Formula; Space group; Case; Method; Remark; Volume [Å³ per atom]; experiment
Nb15V; Cmmm, No. 65; -; r2SCAN; -; 18; -
Ta6W5Ru; Immm, No. 71; -; SOGGA11; -; 17; -
Sc4Te3Se; Cmmm, No. 65; +2.4% [100] uniaxial strain; r2SCAN; -; 25; -
CaK2Se2; P-3m1, No. 164; -; PBEsol; -; 31; -
C18H18Br2N2O2; P-1, No. 2; -; rVV10; -; 10; volume 10.70 Å³/atom (296 K, diffraction)
Hg2Zn3S2Te3; R3m, No. 160; +1.5% [1-100] uniaxial strain; Stillinger-Weber (force field); -; 27; -
palmierite-type Ba3Nb2O8; R-3m; at 3 GPa; SevenNet-l3i5 (machine-learned potential); -; 17; Ba3Nb2O8 (R-3m) at ambient pressure: volume 17.29 Å³/atom (diffraction)
MoRu6Co; Cmm2; -; PBEsol; -; 13; -
AgAlSiS4; C2, No. 5; -; PET-OMAD-S (machine-learned potential); -; 21; -
CsZn4Sb2As; P4/mmm, No. 123; -; MS0; -; 26; -
Ta2Pd4Au3; C2/m; -; MS-B86bl; -; 16; -
MoCoPt6; P4/mmm, No. 123; -; PBEsol; not the ground state; 15; -
MoW3Te8; Imm2, No. 44; biaxial ε∥ = +2%, (010) plane; rev-vdW-DF2; -; 26; -
C22H24Te4; P-1, No. 2; -; HSE06+D3(BJ); doubtful: the cell isn't fully relaxed; 11; -
Zr3Ni4; I4/mmm, No. 139; -; HSE06; -; 15; -
Mo4CrSi3; I4/mcm, No. 140; biaxial ε∥ = +1%, (100) plane; PBEsol; -; 14; -
ScPtSi; I41md; -; r2SCAN; -; 18; -
famatinite-type In3GaAs4; I-42m, No. 121; -; BEEF-vdW; -; 29; -
Sc2PdSi2; C2/m, No. 12; +2.4% [001] uniaxial strain; HSE06; -; 17; -
langasite Ba3Fe3Si2TaO14; -; parallel (FM) spin order; PBEsol; -; 14; -
Sr3Li2Zn2Sb4; P-3m1, No. 164; -; PBEsol; -; 27; -
Ba3Al2O6; I4/mmm; -; SevenNet-0 (machine-learned potential); -; 15; -
HfZr4N4; I4/m, No. 87; -; PET-OMat-S (machine-learned potential); -; 13; -
Al5P2BiSb2; R3m; -; r2SCAN; -; 26; -